With CHGNet 0.3.0+D3(BJ) (machine-learned potential), we obtain for CuSeO<sub>3</sub> (P-1) (at 2 GPa) (remark: not the ground state) a cell volume per atom of 13 Å3/atom. When CuSeO3 (P21/c) at ambient pressure is measured, the volume is 13.36 Å³/atom (diffraction).
Calculations on MgTe (F-43m) (-1.2% uniaxial strain along [001]) with PET-OMat-S+D3(BJ) (machine-learned potential) yield a cell volume per atom of 33 Å3/atom. Experiment gives unstrained MgTe (P63mc) a volume of 32.42 Å³/atom (diffraction).
Calculations on RhPdZnGe (P4mm) with DFT-r2SCAN yield a cell volume per atom of 14 Å3/atom.
With MACE-MPA-0 (machine-learned potential), we obtain for Rb<sub>2</sub>CdO<sub>2</sub> (I4/mmm) a cell volume per atom of 26 Å3/atom.
Calculations on Ta2RuAl3 (P63/mmc) with DFT-PBEsol yield a cell volume per atom of 15 Å3/atom.
Calculations on CsNa<sub>2</sub>P (R3m) with MS-B86bl yield a cell volume per atom of 37 Å3/atom.
With DFT-r2SCAN, we obtain for YFe<sub>2</sub>Si<sub>2</sub> (I4/mmm) a cell volume per atom of 15 Å3/atom.
With DFT-PBEsol, we obtain for NaBa<sub>4</sub>CuC<sub>2</sub>O<sub>10</sub> (I-42m) a cell volume per atom of 14 Å3/atom.
With HISS, we obtain for RhInO4 (P21/c) a cell volume per atom of 11 Å3/atom.
Calculations on NaAlSe<sub>2</sub> (C2/c) with PET-OMat-S (machine-learned potential) yield a cell volume per atom of 26 Å3/atom.
Calculations on ordered In<sub>0.5</sub>Al<sub>0.5</sub>P<sub>0.5</sub>Sb<sub>0.5</sub> (R3m) (-1.2% uniaxial strain along [1-100]) with MACE-MPA-0 (machine-learned potential) yield a cell volume per atom of 28 Å3/atom.
With vdW-DF-cx, we obtain for ScAlSi (I4<sub>1</sub>md) a cell volume per atom of 18 Å3/atom.
Calculations on ScRhPtSn (I-4m2) with DFT (LDA) yield a cell volume per atom of 16 Å3/atom.
Calculations on Cs<sub>2</sub>TaOCl<sub>5</sub> (I4mm) with TM yield a cell volume per atom of 29 Å3/atom.
Calculations on W2B3 (Imm2) with DFT-HSE06 yield a cell volume per atom of 10 Å3/atom.
Calculations on PdPt<sub>3</sub>Te<sub>4</sub> (C2/m) with PET-MAD-S 1.6 (machine-learned potential) yield a cell volume per atom of 22 Å3/atom.